DFT results

| Compound | Space group | System | experiment | Method | Remark | Result |
|---|---|---|---|---|---|---|
| copper zinc tin sulphide | I$\bar{4}$2m | (001) plane strained biaxially by +1.6% | unstrained Cu2ZnSnS4 (I-4): volume 20.02 Å³/atom (293 K, diffraction) | DFT-PBE | - | volume 20.7 Å³/atom |
| KBSi2O6 | P212121 | - | a = 4.704, b = 9.963, c = 10.435 Å (diffraction, on the paper's own axes) | DFT-r2SCAN | - | lattice constant a 4.705 Å; lattice constant b 9.960 Å; lattice constant c 10.45 Å; density 2.742 g/cm³; mean distance to the nearest neighbour 1.649 Å; shortest distance from K to its first shell of neighbours 2.679 Å |
| lead metastannate | Amm2 | - | - | SevenNet-0 (machine-learned potential) | - | lowest optical phonon at the zone centre (negative if imaginary) -53.89 cm⁻¹ |
| Sr$_2$MgReO$_6$ | Fm$\bar{3}$m | - | - | DFT-PBE | - | density of states within about 0.2 eV of the Fermi level 0.371 states/eV per atom; spin polarisation near the Fermi level 75.51 % |
| h-boron nitride | - | uniaxial strain ∥ [1$\bar{1}$00]: -1.5% | BN (hexagonal (layered), P63/mmc): smallest direct gap 6.42 eV (film, 300 K, photocurrent excitation spectroscopy) | DFT-PBEsol | - | calculated smallest direct gap 3.508 eV |
| Ti$_2$NbN$_3$ | I4/mmm | (001) plane strained biaxially by -1.2% | - | DFT-PBE | - | calculated band gap 0.00 eV |
| ZnCdTe2 | P-4m2 | at 1.5 GPa | - | DFT-r2SCAN | - | lattice constant a 4.412 Å; lattice constant c 6.328 Å; density 5.836 g/cm³; mean distance to the nearest neighbour 2.679 Å; shortest distance from Cd to its first shell of neighbours 2.793 Å; longest distance from Cd to its first shell of neighbours 2.793 Å |
| scandium orthoaluminate | I4/mcm | with the lattice vectors of YAlO$_3$ | - | DFT-PBEsol | - | mean distance to the nearest neighbour 1.959 Å; mean distance from the Sc site to its 8 nearest neighbours 2.419 Å |
| β′-AgZn | Pm$\bar{3}$m | (001) plane strained biaxially by -0.75% | - | DFT-PBE | - | density of states within about 0.2 eV of the Fermi level 0.246 states/eV per atom; mean Fermi velocity 14.61 10⁵ m/s; energy relative to the unstrained cell 0.318 meV/atom; mean in-plane stress, positive in tension -0.362 GPa |
| GeC | P63/mmc | at 1 GPa | - | r2SCAN+D3(BJ) | - | lattice constant a 3.207 Å; lattice constant c 7.040 Å; density 4.483 g/cm³; mean distance to the nearest neighbour 1.851 Å; shortest distance from Ge to its first shell of neighbours 1.851 Å; longest distance from Ge to its first shell of neighbours 1.851 Å |
| ScAgCs₂F₆ | Fm3̄m | constrained to the Cs₂AgGaF₆ lattice | - | DFT-PBE | - | calculated band gap 3.75 eV |
| SnGeSi$_2$O$_8$ | Pmmm | (001) plane strained biaxially by +3% | - | PET-MAD-S 1.6 (machine-learned potential) | - | energy relative to the unstrained cell 35.22 meV/atom; mean in-plane stress, positive in tension 18.96 GPa |
| CsGeCl3 | R3m | - | - | HSE06@PBE | - | calculated smallest direct gap 1.855 eV |
| Ir2Ni2SiGe3 | Pm | - | - | DFT-PBE | - | volume 14.6 Å³/atom |
| ordered W$_{0.25}$Mo$_{0.75}$N | P$\bar{3}$m1 | - | - | DFT-PBE | - | volume 10.1 Å³/atom |
| Ir$_2$Cu | I4/mmm | - | - | r2SCAN+rVV10 | - | density of states within about 0.2 eV of the Fermi level 0.923 states/eV per atom; mean Fermi velocity 3.782 10⁵ m/s |
| Ni2Cd6Zn5 | I-43m | - | - | DFT-PBE | - | volume 17.0 Å³/atom |
| ZrTaSi$_2$ | Pmm2 | - | - | DFT-PBE | - | lattice constant a 3.733 Å; lattice constant b 3.813 Å; lattice constant c 4.771 Å; density 8.030 g/cm³; mean distance to the nearest neighbour 2.670 Å |
| Eu$_3$Ir$_3$Sb$_4$ | I$\bar{4}$3d | - | - | PBE+U | - | lattice constant a 10.01 Å |
| ordered Mg$_{0.5}$Zn$_{0.5}$O | P3m1 | (10$\bar{1}$0) plane strained biaxially by -2% | - | DFT-PBEsol | without LO-TO splitting | highest zone-center phonon 661 cm-1 |
| CoNiCu$_2$ | Imm2 | uniaxial strain ∥ [001]: -1.5% | - | DFT-PBEsol | - | volume 10.9 Å³/atom |
| sellaite (magnesium difluoride) | - | uniaxial strain ∥ [110]: +0.8% | unstrained MgF2 (rutile, P42/mnm): highest zone-centre phonon 511.2 cm⁻¹ (single crystal, 300 K, Raman spectroscopy) | DFT-PBE | without LO-TO splitting | highest zone-center phonon 489 cm-1 |
| manganese tetraboride | Immm | FM spin arrangement | - | DFT-r2SCAN | - | density of states within about 0.4 eV of the Fermi level 0.103 states/eV per atom; spin polarisation near the Fermi level -17.60 %; largest spin moment on one atom 0.703 μB |
| 4H-Si | P63/mmc | - | - | DFT-PBE | - | lowest optical phonon at the zone centre (negative if imaginary) 88.06 cm⁻¹ |
| Sc$_4$Al$_3$N$_7$ | Immm | - | - | MACE-MPA-0 (machine-learned potential) | - | bulk modulus 219 GPa |
| ditantalum pentoxide | Cm | under +1.5% shear between [010] and [001] | - | DFT-PBEsol | - | electron effective mass 2.42 m_e |
| Ba$_2$LaTaO$_6$ | R$\bar{3}$ | (0001) plane strained biaxially by +1% | - | HSE06@PBE | - | calculated smallest direct gap 5.419 eV |
| Ni4Cu3In7 | P3m1 | - | - | DFT-PBE | doubtful | density of states within about 0.4 eV of the Fermi level 0.764 states/eV per atom |
| ordered Ge$_{0.1875}$Si$_{0.8125}$ | Pm | - | - | PET-OMat-S (machine-learned potential) | - | volume 20.9 Å³/atom |
| ordered Al$_{0.5}$Ga$_{1.5}$O$_3$ | Cm | (010) plane strained biaxially by -1% | - | TPSS | doubtful | hole mass (harmonic mean over directions) 3.089 m_e |
| ordered MoS$_{1.5}$Se$_{0.5}$ | P2$_1$/m | - | - | PBE+D3(BJ) | - | density 5.674 g/cm³; mean distance to the nearest neighbour 2.419 Å; lattice constant a 5.503 Å; lattice constant b 3.179 Å; lattice constant c 12.28 Å; β of the conventional cell 90.47 ° |
| InGa$_2$AlO$_6$ | R3 | - | - | DFT-PBEsol | doubtful | hole mass (harmonic mean over directions) 1.477 m_e |